DFT results

Within r2SCAN+D3(BJ), NbSeS (Pm) is found to have a volumetric mass density of 5.501 g/cm3, a mean nearest-neighbor separation of 2.500 Å, an a of 5.892 Å, a b of 3.415 Å, a cell length c of 12.43 Å and an angle β between the conventional lattice vectors a and c of 100.2 degrees. Mn3FePb2F12 (C2) was studied in GGA-PBEsol, where its formation energy per atom equals -2.18 eV per atom. HfAl12 (Fm-3m) was studied in GGA-PBEsol, where its reflectivity R(λ = 589 nm) equals 65.34 %, its real part of the complex refractive index at 589 nm equals 3.207, its k (589 nm) equals 4.395, its real part of the complex refractive index at 193 nm equals 0.279 and its k (193 nm) equals 1.828. Within MS1, TaNbRh6 (P4/mmm) (biaxially strained by -4.5% in the (001) plane) is found to have a reflectivity R(λ = 589 nm) of 61.16 %, a k (589 nm) of 3.862, a real part of the complex refractive index at 193 nm of 0.900 and a k (193 nm) of 2.641. Within vdW-DF2, InCuFe2S4 (I-42m) (biaxially strained by +1.5% in the (001) plane) is found to have a magnetic moment of 0.00 μB/atom. Ti3In2 (R-3m) was studied in LAK (remark: doubtful), where its D(E) averaged from about 0.2 eV below to about 0.2 eV above EF equals 0.614 states/eV per atom, its spin polarization P close to the Fermi level equals -36.86 % and its maximum spin magnetic moment on a single atom equals 0.928 Bohr magnetons. C16H10HgN4O2 (P-1) (at p = 3 GPa) was studied in rVV10, where its harmonic average of the effective mass of holes over crystal directions equals 1.273 m₀. Within r²SCAN, HfCr4Al3 (P4/mmm) (same cell size and shape as TaCr4Al3) is found to have a magnetic moment of 1.30 μB/atom. Within GW (G₀W₀@r2SCAN), C4H10N12O8 (C2/c) is found to have a calculated band gap Eg of 6.13 eV. Within r²SCAN, Mg2CuInSe4 (P1) (P1 atomic arrangement with 54% mixed pairs) is found to have a volumetric mass density of 4.430 g/cm3, a mean nearest-neighbor separation of 2.496 Å, an a of 7.971 Å, a b of 7.974 Å and a cell length c of 8.299 Å. Within LDA, Cr4AgZnSe8 (F-43m) is found to have a magnetic moment of 0.79 μB/atom. Within HSE, KNaLiAg3P2 (R3m) (same cell size and shape as KNaLiAu3P2) is found to have a median energy of optical transitions of 3.519 eV. K2SF2Cl4 (I4/mmm) was studied in r²SCAN, where its calculated band gap Eg equals 2.07 eV. Within PET-OMAD-S (machine-learned potential), OsIn3 (P42/mnm) is found to have a bulk modulus K of 106 GPa. Within MACE-MPA-0 (machine-learned potential), Ta6W5Nb (Immm) is found to have a shear modulus (VRH average) of 79.09 GPa, an E_VRH of 216.1 GPa, a Poisson's ratio (Voigt–Reuss–Hill average) of 0.366, a polycrystalline longitudinal sound velocity of 4.720 km/s, a polycrystalline shear wave velocity of 2.171 km/s and a Debye temperature from elastic wave velocities of 281.6 K. MgMnCo2 (R-3m) (same cell size and shape as MgMnRh2) was studied in HSE, where its D(E) averaged from about 0.4 eV below to about 0.4 eV above EF equals 0.339 states/eV per atom, its spin polarization P close to the Fermi level equals -20.20 % and its maximum spin magnetic moment on a single atom equals 4.375 Bohr magnetons. Ni6Ag2Sn4BiSb (P1) was studied in HSE, where its calculated band gap Eg equals 0.00 eV. Within rVV10, C14H4F6N4 (P-1) is found to have a calculated band gap Eg of 2.00 eV. Within HSE, B5AlN4Sb2 (R3) (remark: doubtful) is found to have a calculated smallest direct gap of 1.132 eV. In experiments on unstrained C6H6 (P21/c), the volume is 8.37 Å³/atom (120 K, diffraction). monoclinic benzene (C6H6) (biaxially strained by +3% in the (001) plane) was studied in r2SCAN+D3(BJ), where its cell volume per atom equals 9.5 Å3/atom. Mn13Fe3 (Amm2) (biaxially strained by -1.2% in the (100) plane) was studied in r²SCAN (remark: doubtful: it relaxed to a cell whose proportions differ from the given one's by over 8%), where its D(E) averaged from about 0.4 eV below to about 0.4 eV above EF equals 0.735 states/eV per atom, its spin polarization P close to the Fermi level equals -52.44 %, its maximum spin magnetic moment on a single atom equals 3.764 Bohr magnetons, its strain energy equals 23.11 meV per atom and its ⟨σ∥⟩ (tension positive) equals -6.061 GPa. Within optB88-vdW, Mg4ZnGa (P4/mmm) (under uniaxial strain of +3% in the [100] direction) is found to have a calculated band gap Eg of 0.00 eV. Within rSCAN, AlFeO3 (R-3c) (remark: doubtful: it includes the strain energy of another functional's geometry) is found to have a formation energy per atom of -2.22 eV per atom. calcite-type iron(III) borate (ε = +2% along [0001], all other strain components zero) was studied in GGA-PBEsol, where its magnetic moment equals 0.00 μB/atom.